Calculated properties

compound	symmetry	functional	remark	average volume per atom [Å3/atom]	observed
Sc4C3N	Pm-3m	DFT-PBEsol	-	12.1	-
Hg₃Zn₃Te₄Se₂	Cm	Stillinger-Weber (force field)	-	28.9	-
MoP4	C2/c	SevenNet-l3i5 (machine-learned potential)	-	16.4	-
BaSrS₃	I4₁md	DFT-PBEsol	-	26.3	-
Ga₈Al₂AsP₃Sb₆	P1	DFT-PBE	-	26.3	-
HgAs₂O₆	P-31m	DFT-PBE	-	12.1	volume = 11.28 Å³/atom (293 K, diffraction)
Ca₂ZrTiO₆	C2/m	rigid-ion Morse (force field)	-	12.2	-
SeS2	C2	PBE+D3(BJ)	doubtful	23.7	-
Ta3Nb5	Pmmm	optB88-vdW	-	18.1	-
Na₂SrGeS₄	I-42m	PET-OMAD-S (machine-learned potential)	-	23.6	Na2SrGeS4 (R3c): volume = 23.15 Å³/atom (296 K, diffraction)
C54 titanium disilicide	-	PET-OMat-S (machine-learned potential)	-	14.1	volume = 14.14 Å³/atom (diffraction)
ordered Al₁.₅In₄.₅S₇	Pm	PET-OMat-S (machine-learned potential)	-	22.7	-
hcp Ru	P63/mmc	DFT (LDA)	-	13.1	volume = 13.57 Å³/atom (diffraction)
Ir₂Pd	I4/mmm	DFT-PBE	-	14.8	-
vacancy-ordered layered perovskite caesium bismuth bromide	-	r2SCAN+D3(BJ)-ATM	-	38.6	volume = 38.79 Å³/atom (diffraction)
indium(II) sulfide (InS)	R3m	PBE+D3(BJ)	-	26.2	InS (Pnnm): volume = 23.29 Å³/atom (diffraction)
elemental tantalum (Ta)	Im-3m	DFT-PBE	-	18.3	volume = 18.06 Å³/atom (diffraction)
AlInGa₆P₂As₆	Cm	DFT (LDA)	-	22.2	-
ordered Sc₀.₅In₀.₅N	I4₁/amd	DFT-PBEsol	-	11.9	-
NbSb2O7F	Cmmm	DFT-PBE	-	12.5	-
HfSn₃Zr₄S₁₆	C2/m	PET-MAD-S 1.6+D3(BJ) (machine-learned potential)	-	22.9	-
LiCaZr₂Pt₁₂	I4/mmm	PET-OMat-S (machine-learned potential)	-	16.3	-
CuPt-ordered GaAs₀.₅Sb₀.₅	R3m	DFT-PBEsol	-	25.6	-
W3Mo2Si10	Fmmm	DFT-PBE	-	13.6	-
TiGeO4	Cmmm	DFT-PBEsol	-	9.9	-
ordered Nb₃Al₀.₅In₀.₅	Pm-3	DFT-PBE	-	18.1	-
Heusler FeCo₂Ge	-	SevenNet-0 (machine-learned potential)	-	11.8	-
copper (Cu)	Fm-3m	MEAM (force field)	-	11.8	volume = 11.50 Å³/atom (diffraction)
HfSSe	P2/m	PBE+D3(BJ)	-	22.9	-
α-quartz silicon(IV) oxide	-	non-SCC DFTB (tight binding)	-	12.3	volume = 12.56 Å³/atom (diffraction)
Ga2Al4SbPAs4	C222	MACE-MPA-0 (machine-learned potential)	-	23.9	-
Ga₃Al₅Sb₇As	P1	DFT-r2SCAN	-	28.5	-